Computed values

PW91 run on 4H-carborundum(10-10) surface, H-capped slab of thickness 10.7 Å finished: electron affinity = 2.44 eV
r2SCAN+rVV10 run on SnPb2SeTe2(10-10) surface (P-3m1), 7.8-Å-thick slab finished: calculated energy band gap = 0.81 eV
PBEsol run on gallium(II) selenide, nanosheet finished: cell length a = 3.753 angstrom, average nearest-neighbor distance = 2.456 angstrom, thickness excluding van der Waals radii = 4.811 angstrom, mean nearest-neighbour (NN) distance of selenium for a coordination number of 3 = 2.469 angstrom
PBE run on LaSi2NbO8 (I-4m2) finished: lowest zone-centre optic mode frequency (negative when imaginary) = 95.78 1/cm, orientationally averaged electronic relative permittivity εr,∞ = 4.625
PBE run on BiSb3Te6, chlorine substituting for tellurium (site 2 of 6) in a sheet, 1 in every 12 substituted (remark: doubtful) finished: work function φ = 4.41 eV
PBE run on Ga2Al3NP4 (Cm) finished: calculated smallest direct gap = 1.133 eV
PBEsol run on YCrO3 (Pnma), (100) surface, 11.1 Å film (remark: not the ground state) finished: total magnetic moment per atom = 0.60 μB/atom
RPBE run on PbCaTe2(11-20) surface (R-3m), 9.0-Å-thick slab finished: electron affinity = 3.17 eV
PET-OMat-S (machine-learned potential) run on BeFeNiSi (F-43m) finished: isotropic aggregate VP = 7.529 km/s, S-wave velocity of the polycrystalline material = 4.060 km/s, elastic Debye temperature θD = 630.3 K
PBE run on sodium bismuth tetrafluoride (R-3m) finished: second-order elastic constant C33 = 52.89 GPa, second-order elastic constant C44 = 20.70 GPa
PBEsol run on HfTeS2, Cl substituting for Te in a sheet, 25% Cl finished: thickness excluding van der Waals radii = 6.606 angstrom, mean dopant-site bond length (CN = 4) = 2.603 angstrom, areal strain based on area per atom = -1.154 %
PET-MAD-S 1.6 (machine-learned potential) run on ordered Ga0.5Al0.5P0.5As0.5 (Pmm2), zinc substituting for gallium, 1 in every 8 substituted finished: ΔE_sub = 0.52 eV
PBEsol run on Na5Cl4Br (R-3m), (11-20) surface, 8.0 Å film finished: ionization energy = 6.11 eV
LDA run on EuAl4 (I4/mmm), (100) surface, 4.3 Å film (remark: doubtful) finished: N(E) within ~0.2 eV of EF = 1.146 states/eV per atom, spin polarisation in the vicinity of the Fermi level = 44.21 %
PBE run on Ta2ZrSi6 (C222) finished: V/N = 15.3 A^3/atom
PBE+U run on GeFe2O4 (Fd-3m) finished: maximum local spin moment = 3.576 μ_B; vs experiment: ordered moment 4.05 μB (for Fe, 1.8 K, neutron powder diffraction)
PBEsol run on MoNb3N4 (Pmm2), neutral molybdenum monovacancy, 32-atom cell, μi = μi(pure element) finished: defect formation enthalpy ΔHf = 1.35 eV
MS2 run on SnRbCsCl6 (F-43m) (remark: doubtful: it includes the strain energy of another functional's geometry) finished: heat of formation = -1.67 eV atom⁻¹
PBEsol run on AlNi4CoSi4 (Cmmm) finished: V/N = 11.0 A^3/atom
vdW-DF-cx run on Hf2TiVN4 (Cmmm), Zr substituting for Hf, 12.5% Zr finished: N(E) within ~0.4 eV of EF = 0.442 states/eV per atom, spin polarisation in the vicinity of the Fermi level = 2.37 %, total magnetization of the cell = 3.851 μ_B, maximum local spin moment = 1.223 μ_B
PBEsol run on HfO2 (P42/nmc), (100) surface, 7.1 Å film finished: calculated smallest direct gap = 3.784 eV; vs experiment: bulk HfO2 (phase not stated): smallest direct gap 5.9 eV
RPBE run on Zn2MgO3 (P-3m1), aluminum substituting for magnesium, +3% equibiaxial strain in (0001) ∥ cubic {111}, replacing 1 in every 4 finished: calculated widest band gap in the vicinity of the Fermi level = 1.574 eV, calculated gap between the highest occupied and lowest unoccupied levels = 0.000 eV; vs experiment: Zn2MgO3 (alloy, P63mc): band gap 3.99 eV (film, optical transmission)
PBEsol run on Ge2SiN4 (Pm), oxygen substituting for nitrogen (site 2 of 8), dopant: O, 6.25% finished: cell length a = 7.987 angstrom, b = 3.028 angstrom, c = 8.012 angstrom, mean dopant-site bond length (CN = 3) = 1.926 angstrom, ΔV_atom/V_atom = 1.843 %
PBE run on cubic BZO (Pm-3m) finished: orientationally averaged electronic relative permittivity εr,∞ = 4.875, static refractive index n(0) averaged over directions = 2.208, birefringence (ne − no) = 0.000; vs experiment: electronic permittivity 4